DFT results

PET-OMAD-S (machine-learned potential) gives rhombohedral MgGaScO4 [R3m, rhombohedral] a V/N of 11 Å^3/atom.

PBE predicts that cubic Al4SbAs3 [P-43m, cubic] (remark: doubtful: the k-mesh, or the interpolation on it, may be too coarse) has a relative permittivity ε_r (electronic contribution, averaged over directions) of 10.66.

PBE0@PBE gives a freestanding sheet of skippenite (Bi2Se2Te) (2 ML) a theoretical energy gap of 1.7 eV. When bulk Bi2Se2Te (alloy, R-3m) is measured, the band gap is 0.25 eV (ARPES at 10-80 K).

PBEsol predicts that rocksalt lead(II) sulfide(110) surface (8.3 Å thick film) has an average nearest-neighbor distance ⟨d_NN⟩ of 2.720 angstrom, a slab thickness between the outermost nuclei of 6.321 angstrom and a minimum atomic pair distance r_min of 2.715 angstrom.

PBEsol predicts that a neutral N monovacancy (V_N) (next to 3 Nb and 3 Ti) in trigonal MoNbTi2N4 [P3m1, trigonal] (32 atoms per supercell) has a mean radial shift ⟨Δr⟩ of the defect's first neighbours (negative if inward) of 0.052 angstrom and a largest atomic shift in the host crystal of 0.057 angstrom.

PBE predicts that monoclinic Pb6S5Se(110) surface [P2/m, monoclinic] (3.7 Å thick film) has an ionization energy of 4.4 eV.

HSE06@PBE predicts that the (010) surface of Os2P2NCl [Pc] (5.6 Å film) has a theoretical energy gap of 0.7 eV.

PBE gives a (100) thin film of Ga3Ta2 (~10 Å thick ({310} of the parent cubic lattice)) a density of electronic states g(E) within roughly 0.2 eV on either side of the Fermi level of 0.574 states/eV per atom.

LDA gives monoclinic PtSnS2Se2 [P2/m, monoclinic] a compression modulus of 47 GPa.

rev-vdW-DF2 gives a sheet of SnTe [R-3m] (3 layers) (remark: doubtful: the gap is so narrow that the bands may be crossed or inverted) a theoretical energy gap of 0.1 eV. Experimentally, SnTe (ferroelectric distorted rock salt, 1 unit cell thick, Fm-3m) has a band gap of 1.5 eV (few layers, film, 0.63 nm, (001) face, 4.7 K, scanning tunneling spectroscopy).

PBE predicts that a neutral C monovacancy (V_C) (next to 1 Nb and 5 Ta) in tetragonal NbTa2C3 [I4/mmm, tetragonal] (30 atoms per supercell) has a density of electronic states g(E) within roughly 0.4 eV on either side of the Fermi level of 0.373 states/eV per atom.

SevenNet-l3i5 (machine-learned potential) predicts that the neutral As self-interstitial (As_i) in trigonal Al3In3P5As [P3m1, trigonal] (36 atoms per supercell, pure elements as reference) has a ΔE_f of 2.1 eV.